Compound, Symmetry, Theory, Formation energy [eV per atom], experiment
Ba6Sr21O26, I4mm, r²SCAN, -2.83, -
BiCa₂Fe₂KLa₂O₁₂Ti, P-1, r²SCAN, -2.72, -
B₁₂H₁₂Mg, R3, r²SCAN, -0.26, -
Na3Pt4Ga7, Immm, r²SCAN, -0.53, -
CNbW, P3m1, r²SCAN, -0.32, -
O₂₅P₆PbSi₂Ti₂, R-3, r²SCAN+U+rVV10, -2.57, -
MoO₄Sn, P2₁3, r²SCAN+U+rVV10, -1.78, -
CuHgPS₂Si, P2₁, HSE06, -0.39, -
brannerite CeO₆Ti₂, -, PBE0, -3.32, "formation enthalpy -2949 kJ/mol (298 K, oxide melt drop solution calorimetry)"
cubic SZn, -, HSE06+D3, -0.96, "formation enthalpy -1.068 eV/atom (sphalerite, 298 K)"
GeO₅Te, P2₁/c, r²SCAN, -1.20, -
N₂Tl₂Zr₃, P-3m1, r²SCAN, -1.11, -